DFT results

rhombohedral ordered In₀.₅Ga₀.₅N(112̄0) (R3̄m), 4.7 Å thick | HSE06 (remark: doubtful) | WF 4.7 eV
trigonal Al₃NiPt(112̄0) (P3m1), 4.1 Å thick | LDA | WF 4.9 eV
Mg3ZnIn2 (P-62m), (010) surface, 14.9 Å film | r²SCAN | WF 3.6 eV
orthorhombic Ni₃Pd₂(001) (Immm), 20.3 Å thick | PBE | WF 4.6 eV
orthorhombic ScLa₃(100) (Imm2), 3.6 Å thick | PBEsol | WF 2.7 eV
B2 AlPt (Pm-3m), (110) surface, 10.8 Å film | PBEsol | WF 4.8 eV
rhodium(111), 6.6 Å thick | r²SCAN | WF 5.0 eV; vs observed: work function 5.46 eV (single crystal, (111) face, recommended value from a review of measurements)
Th2Ag (I4/mcm), (101) surface, 6.8 Å film | r²SCAN | WF 3.2 eV
monoclinic zirconium triselenide (P2₁/m), 2D sheet, 2 layers thick | PBE+D3(BJ) | WF 5.1 eV
orthorhombic MoNb(010) (Cmmm), 13.8 Å thick | PBE | WF 4.5 eV
CsCl-type HgLi(110) (Pm3̄m), 11.5 Å thick | r²SCAN | WF 3.7 eV
S-phase Al₂CuMg(010), 4.6 Å thick | PBEsol | WF 3.8 eV
monoclinic ordered Sc₀.₆In₀.₄N(100) (C2/m), 9.2 Å thick | HSEsol | WF 5.3 eV
orthorhombic GaAu(010) (Pnma), 3.7 Å thick | PBE | WF 4.6 eV
θ-TaN (P-6m2), (11-20) surface, 7.3 Å film | r²SCAN | WF 4.5 eV; vs observed: TaN (phase not stated): work function 4.3 eV (film, approximate, gate metal)
tetragonal Pd₂LaGe₂(100) (I4/mmm), 8.7 Å thick | PBE | WF 3.8 eV
chromium phosphide, (100) slab, ≈8-Å-thick layer | PBEsol | WF 5.0 eV
tetragonal rutile vanadium dioxide(001), 5.6 Å thick | vdW-DF-cx | WF 4.7 eV; vs observed: VO2 (P21/c): work function 4.81 eV
Pb5SnSe6 (C2/m), (010) surface, 19.3 Å film | PBEsol | WF 4.2 eV
WSTe (R3m), sheet, 4 layers | PBE+D3(BJ) (remark: doubtful) | WF 5.7 eV
hexagonal MoTaCN(112̄0) (P6̄m2), 7.2 Å thick | PBE | WF 3.4 eV
monoclinic ordered CoGe₀.₅Si₀.₅(001) (P2₁), 9.1 Å thick | PBEsol | WF 4.6 eV
MnNb, (010) slab, ≈11-Å-thick layer, film plane {110} in the underlying cubic frame | vdW-DF-cx | WF 4.2 eV
merenskyite (palladium ditelluride), (101̄0) slab, 10.5 Å thick | LDA | WF 5.1 eV
tantalum diselenide, Sb_Ta center in a sheet, dopant: Sb, 14.3% | revPBE | WF 5.3 eV
cobalt disilicide, (111) slab, thickness ≈ 12 Å, Ti substituted for the outermost Si | PBEsol | WF 3.0 eV
Ni2Cu3 (C2/m), (001) surface, 7.9 Å film | LDA | WF 4.8 eV
Hf3CN2 (Immm), (001) surface, 19.3 Å film | LDA | WF 2.7 eV
orthorhombic Zr₂HfN₃(010) (Immm), 4.5 Å thick | PBEsol | WF 2.7 eV
hexagonal MoTiN₂(112̄0) (P6̄m2), 5.7 Å thick | PBE | WF 3.7 eV
orthorhombic MoWNb(100) (Fmm2), 8.0 Å thick | LDA | WF 3.7 eV
orthorhombic ordered Zr₀.₅Ti₀.₅Si(010) (Pmn2₁), 13.4 Å thick | PBE+rVV10L | WF 2.7 eV